* MnFeAuC (P2/m): HSE06 (remark: doubtful) formation energy 0.3 eV per atom
* Rh3P3I5Cl (P31m): LDA formation energy -0.7 eV per atom
* MgHgZnSe3 (P3m1): SCAN formation energy -0.8 eV per atom
* YScZnAg (P4mm): SCAN+rVV10 (remark: doubtful: it includes the strain energy of another functional's geometry) formation energy -0.4 eV per atom
* Zr2SnN (R-3m): PET-MAD-S 1.6 (machine-learned potential) formation energy -1.2 eV per atom
* AlScIn2N4 (Cmmm): HSE06 formation energy -0.6 eV per atom
* InSnSb (P63mc): PET-OMAD-S (machine-learned potential) formation energy 0.0 eV per atom
* HfMoTi2Si4 (Pm): HSE06 formation energy -0.7 eV per atom
* CaCuMnGe2 (I-4m2): GGA-PBEsol formation energy -0.4 eV per atom
* HfZrTiSe6 (P312): HSE06+D3(BJ) formation energy -1.4 eV per atom
* PtNiSi (P3m1): AM05 formation energy -0.6 eV per atom
* CaScNi2Ga2 (P-3m1): LDA formation energy -0.6 eV per atom
* Y3AuAl3Si2 (P-62m): r2SCAN+SOC formation energy -0.8 eV per atom
* LiCaZrAu (F-43m): PET-OMAD-S+D3(BJ) (machine-learned potential) formation energy -0.2 eV per atom
* Ti2Ag2NiCuZn2 (P-4m2): LDA (remark: doubtful: it includes the strain energy of another functional's geometry) formation energy -0.1 eV per atom
* Na3SbS2Se2 (Fmm2): r²SCAN formation energy -0.9 eV per atom
* Ca2LaNbO6 (R-3): mBEEF formation energy -3.3 eV per atom
* 211 MAX phase vanadium aluminum carbide: LDA (remark: doubtful: it includes the strain energy of another functional's geometry) formation energy -0.6 eV per atom [experiment: formation enthalpy -188.3 kJ/mol (298 K, from measured equilibrium temperature)]
* KGeH3 (potassium germyl) (R3m): GGA-PBEsol formation energy -0.1 eV per atom
* LuLiSSe (R-3m): r2SCAN+D4 formation energy -1.9 eV per atom
* AgCl3 (R-3m): rSCAN formation energy -0.3 eV per atom
* TiIrCdAl (F-43m): GGA-PBEsol formation energy -0.5 eV per atom
* Zr3N4 (zirconium(IV) nitride) (C2/m): r²SCAN (remark: doubtful: two programs disagree under PBEsol) formation energy -1.9 eV per atom
* YRhAuCd (Pmmm): optB88-vdW formation energy -0.6 eV per atom